## indium bismuth antimonide (In2BiSb) (P-4m2, No. 115)
HSE06 results
atomic volume: 36.7 Å3/atom

## gold cobalt oxide (AuCoO2) (P6_3/mmc, No. 194), uniaxial [0001] strain of -0.75%
HSE06 results
atomic volume: 10.9 Å3/atom

## zinc silicate-II, uniaxial [001] strain of -2%
rigid-ion Morse (force field) results
atomic volume: 11.3 Å3/atom
observed: unstrained Zn2SiO4 (R-3): volume 12.42 Å³/atom (diffraction)

## sodium uranium selenide (NaUSe4) (R-3m, No. 166)
HSE06 results
remark: doubtful: this method may have relaxed the cell to another structure than the given one
atomic volume: 26.3 Å3/atom

## C30H15IN9 (P1, No. 1), at 2 GPa
rVV10 results
atomic volume: 10.6 Å3/atom
observed: C30H15IN9 (P1) at ambient pressure: volume 12.48 Å³/atom (293 K, diffraction)

## GdNbO4 (C2/c), +2% uniaxial strain along [010]
PBEsol results
atomic volume: 12.6 Å3/atom

## Cu4As6N12O (I-43m)
PBEsol results
atomic volume: 12.8 Å3/atom

## intermetallic FeCoPt5 (R3m, No. 160), uniaxial [0001] strain of +0.5%
EAM (force field) results
atomic volume: 13.8 Å3/atom

## intermetallic RhAl2Cu2 (P4/m, No. 83), (001) biaxial strain, ε = -1.5%
PET-MAD-S 1.6 (machine-learned potential) results
remark: doubtful: it relaxed to a cell whose proportions differ from the given one's by over 8%
atomic volume: 12.7 Å3/atom

## BiTiBaNaO6 (F-43m, No. 216)
LDA results
atomic volume: 12.9 Å3/atom

## ordered Mo0.75W0.25O3 (Cm, No. 8), (001) biaxial strain, ε = +1%
rev-vdW-DF2 results
atomic volume: 12.8 Å3/atom

## TiZr2S3Se3 (R3, No. 146), uniaxial [11-20] strain of +1%
rev-vdW-DF2 results
atomic volume: 22.8 Å3/atom

## calcium magnesium germanide (CaMgGe) (P-62m, No. 189), uniaxial [0001] strain of +0.8%
SOGGA11 results
atomic volume: 25.0 Å3/atom

## InSeO3H (P-1, No. 2)
r²SCAN results
atomic volume: 13.4 Å3/atom

## CoReAs2 (P63/mmc)
HSE12s results
remark: doubtful: it relaxed to a cell whose proportions differ from the given one's by over 8%
atomic volume: 14.3 Å3/atom

## intermetallic Ti3Sn (Pm-3m, No. 221)
rev-vdW-DF2 results
atomic volume: 17.7 Å3/atom

## magnesium cadmium beryllium telluride (MgCdBe2Te4) (P3m1, No. 156)
HSE12 results
atomic volume: 27.9 Å3/atom

## SiSn (P3m1), -1.5% biaxial strain in the (0001) plane
PET-MAD-S 1.6 (machine-learned potential) results
atomic volume: 26.8 Å3/atom

## intermetallic Ti6MoFe (I4/mmm, No. 139), uniaxial [001] strain of +1.5%
PBEsol results
atomic volume: 15.4 Å3/atom

## In6AsSb5 (Pmm2, No. 25)
r²SCAN results
atomic volume: 34.1 Å3/atom

## TeAsCl (P3m1, No. 156)
PBEsol+D3 results
atomic volume: 25.2 Å3/atom

## Cu2GeS3 (Imm2), +4.5% biaxial strain in the (100) plane
PBEsol results
atomic volume: 19.0 Å3/atom

## AlInSbAs (P3m1, No. 156)
PET-MAD-S 1.6+D3(BJ) (machine-learned potential) results
atomic volume: 28.5 Å3/atom

## BaAlBO3F2 (P63/m), at 12 GPa
PBEsol results
atomic volume: 10.7 Å3/atom
observed: BaAlBO3F2 (P63/m) at ambient pressure: volume 12.12 Å³/atom (diffraction)